Computed values

Calculations on AlTi2N3 (space group P4/mmm) with r2SCAN yield a calculated bandgap of 0.00 eV. With LDA, we obtain for CoMn (space group Imma) a turn angle per unit length of the magnetic spiral by the generalized Bloch theorem (GBT) of 248 ° per nm. With r2SCAN, we obtain for Fe$_{9}$Si(102) surface (space group P4/mmm) a surface formation energy of 2.39 J m⁻². Calculations on palladium ditelluride (PdTe$_{2}$) (space group P6$_{3}$mc) with r2SCAN yield a highest zone-centre vibrational wavenumber excluding the longitudinal-optical (LO) shift of 186 cm⁻¹. Calculations on CoCuNi$_{4}$ (space group Pmmm) with r2SCAN yield a volume per atom of 10.7 Å³ per atom. With derived from r²SCAN and from the RPA on formation and cohesion (on r²SCAN's orbitals), we obtain for In$_{2}$La (space group Imma) a discrepancy in energy of formation between the random-phase approximation and the exchange-correlation functional of 0.09 eV/atom. With r2SCAN, we obtain for Fe$_{2}$Th (space group P6$_{3}$/mmc) a B$_{0}$ of 94 GPa. With r²SCAN+U, we obtain for Cr$_{5}$Nb$_{2}$O$_{18}$W$_{2}$ (space group P4$_{2}$nm) a B$_{0}$ of 231 GPa. Calculations on S$_{4}$TiW (space group P1) with r²SCAN+rVV10 yield a mass density of 5.26 g/cm3, an energy above the convex hull of competing phases of 88 meV per atom and a cohesive energy (E$_{coh}$) of 5.40 eV/atom. With r²SCANh, we obtain for HgTa4O11 (space group C2/c) a calculated bandgap of 4.34 eV. With r²SCAN+U, we obtain for Cr$_{2}$GeO$_{5}$ (space group P$\bar{1}$) a net spin moment of 0.00 μB/atom. Calculations on orthorhombic caesium perchlorate (spin-paired calculation) with r2SCAN yield a volume per atom of 19.4 Å³ per atom. As measured, CsClO4 (F-43m) has a volume of 21.01 Å³/atom (diffraction). Calculations on ZrNH (space group F-43m) (type: ZrBeSi) with derived from the RPA on a second structure type (on r²SCAN's orbitals) yield an abs(ΔE$_{RPA}$) vs. the ZrBeSi-type phase of 14 meV per atom. Calculations on CuMoNi$_{2}$ (space group Pmmn) with r2SCAN yield a mass density of 9.69 g/cm3, an energy above the convex hull of competing phases of 111 meV per atom, a cohesive energy (E$_{coh}$) of 4.63 eV/atom and an electronic DOS g(E$_{F}$) of 0.68 per eV per atom. Calculations on AlFe$_{3}$Nb$_{2}$ (space group P6$_{3}$/mmc) with r2SCAN yield a formation enthalpy of -0.20 eV/atom. With r2SCAN, we obtain for N$_{2}$Sc$_{4}$Zr (space group P$\bar{3}$m1) a calculated bandgap of 0.00 eV. With r²SCAN+rVV10, we obtain for LiMnSb (space group P4/nmm) a net spin moment of 0.00 μB/atom. With r²SCAN+rVV10, we obtain for CoRuWTe6 (space group P-1) a formation enthalpy of -0.20 eV/atom. Calculations on Au$_{2}$PdV$_{3}$ (space group Pmmn) with r2SCAN yield a mass density of 11.69 g/cm3, an energy above the convex hull of competing phases of 76 meV per atom, a cohesive energy (E$_{coh}$) of 4.28 eV/atom and an electronic DOS g(E$_{F}$) of 0.63 per eV per atom. With r²SCAN+U, we obtain for CuLiO$_{2}$ (space group Fd$\bar{3}$m) a modulus of elasticity in shear of 84 GPa and a Young modulus of 209 GPa. Calculations on O$_{4}$PtW(010) surface (space group Cmmm) with r2SCAN yield a vacuum work function of 6.35 eV. With r2SCAN, we obtain for ZnAlN (space group P1) a formation enthalpy of -1.04 eV/atom. With r²SCAN+U, we obtain for BaO$_{4}$Ti$_{2}$ (space group Pmma) a largest local moment of 0.65 μ_B, a spontaneous magnetization of 0.00 T and a ferromagnetic stabilization energy relative to the lowest competing magnetic order of -33.2 meV per magnetic atom. With r²SCAN+U, we obtain for GeMnO$_{6}$Sb (space group Pmn2$_{1}$) (remark: the magnetic order is undecided) a largest local moment of 3.38 μ_B, a spontaneous magnetization of 0.47 T, a spin polarization ratio at the Fermi energy (absolute value) of 65 % and a ferromagnetic stabilization energy relative to the lowest competing magnetic order of 0.0 meV per magnetic atom. With HSE06+D3, we obtain for ordered CdSb$_{0.5}$As$_{0.5}$ (space group Pca2$_{1}$) a bulk modulus K at the HSE06 level of 60 GPa, a shear modulus (HSE06) of 26 GPa, a Young's modulus calculated with HSE06 of 67 GPa, a K/G of 2.34 and a smallest directional shear modulus of 16.6 GPa. Calculations on CaO$_{5}$Si$_{2}$ (space group Pbam) with r2SCAN yield a modulus of elasticity in shear of 126 GPa and a Young modulus of 314 GPa. With r²SCAN+U, we obtain for MnNiO$_{6}$Ti$_{2}$ (space group R3) a modulus of elasticity in shear of 78 GPa and a Young modulus of 205 GPa. With r2SCAN, we obtain for Ag$_{2}$O$_{5}$PtZr (space group Pnma) a formation enthalpy of -1.44 eV/atom. Calculations on C11b Al$_{2}$Fe with r2SCAN yield a modulus of elasticity in shear of 120 GPa and a Young modulus of 274 GPa. Calculations on MgFe3Ni3P4 (space group P-6m2) (double counting: fixed, kelvin: 600) with PBEsol+DMFT at 600 K with a fixed double counting yield a magnetic-ion contribution to the states at the poorer edge of the DMFT gap (0 if there is no gap or a wide band sets it) of 0.00 %. Calculations on InPt$_{3}$Y (space group P$\bar{3}$1c) with r2SCAN yield a volume per atom of 18.7 Å³ per atom. With r2SCAN, we obtain for GdO$_{4}$Ru (space group P$\bar{1}$) a net spin moment of 0.58 μB/atom.